Simulation summary

formula  symmetry  case  functional  remark  result  measured
AsBaLi  P-6m2, #187  1 GPa  LDA  -  direction-averaged hole mass m_h (harmonic mean) 0.129 m0  -
CaMgS2  P4/mmm  -  GGA-PBEsol  -  direction-averaged hole mass m_h (harmonic mean) 0.438 m0; highest Gamma-point phonon wavenumber of the calculated cell 321.3 cm-1; mixing energy relative to CaS and MgS in the Fm-3m structure 71.15 meV atom⁻¹  -
boron nitride  P-6m2, #187  biaxial ε_∥ = -4.5%, (0001) plane  r²SCAN  doubtful  direction-averaged hole mass m_h (harmonic mean) 0.883 m0  -
wurtzite zinc sulphide  -  biaxial ε_∥ = +1%, (0001) plane  PBEsol+D3(BJ)  -  direction-averaged hole mass m_h (harmonic mean) 0.404 m0; strain-induced change in total energy 1.802 meV atom⁻¹; mean biaxial stress (tension positive) 1.604 GPa  unstrained ZnS (P63mc): hole mass 1.4 m_e (along c, top)